With GGA-PBEsol, we obtain for InGa2PSb2 in P3m1, trigonal (at p = 2 GPa) an atomic volume of 26.6 Å3/atom.

With r²SCAN+D3(BJ), we obtain for ScSi2 in Cmcm an atomic volume of 16.4 Å3/atom. In experiments on ScSi2 (P6/mmm), the volume is 14.97 Å³/atom (diffraction).

Calculations on LaAl2Si2 in P-3m1, trigonal (biaxial ε_∥ = +1%, (0001) plane) with PBEsol+D3 yield an atomic volume of 21.1 Å3/atom.

With DFT-LDA, we obtain for beta-Mg2Si (at p = 1.5 GPa) an atomic volume of 19.9 Å3/atom. In the lab, Mg2Si (Fm-3m) at ambient pressure shows a volume of 21.34 Å³/atom (diffraction).

Calculations on Ba2Sr2AsSbI2 in P2/m, monoclinic with GGA-PBEsol yield an atomic volume of 39.6 Å3/atom.

With GGA-PBEsol, we obtain for CsRb2MgBr5 in Immm, orthorhombic (biaxial ε_∥ = +0.75%, (100) plane) an atomic volume of 36.5 Å3/atom.

Calculations on Cu2ZnTiS2Se2 in Fmm2, orthorhombic with HSE yield an atomic volume of 20.7 Å3/atom.

Calculations on Pd5AgSe in P4/mmm with GGA-PBEsol yield an atomic volume of 15.7 Å3/atom.

With r²SCAN, we obtain for Au2HPS4 in P1, triclinic (biaxial ε_∥ = +1%, (001) plane) an atomic volume of 24.4 Å3/atom.

Calculations on BeHgS2 in P-4m2, tetragonal (under uniaxial strain of -0.75% in the [001] direction) with DFT-LDA yield an atomic volume of 18.6 Å3/atom.

With PET-MAD-S 1.6 (machine-learned potential), we obtain for CaWO4 in I41/a an atomic volume of 13.0 Å3/atom. As measured, CaWO4 (I41/a) has a volume of 13.03 Å³/atom (diffraction).

Calculations on MgLa2GaN in P4/mmm, tetragonal with HSE yield an atomic volume of 22.7 Å3/atom.

Calculations on Ni2Al in Cmc21 with r²SCAN yield an atomic volume of 11.6 Å3/atom.

Calculations on Cu8Ge in I4/mmm with r²SCAN yield an atomic volume of 11.8 Å3/atom.

Calculations on Ba4SbAs3O14 in C2/m, monoclinic with SevenNet-l3i5 (machine-learned potential) yield an atomic volume of 14.1 Å3/atom.

Calculations on ZrTe2S6 in C2/m, monoclinic with vdW-DF2 yield an atomic volume of 27.1 Å3/atom.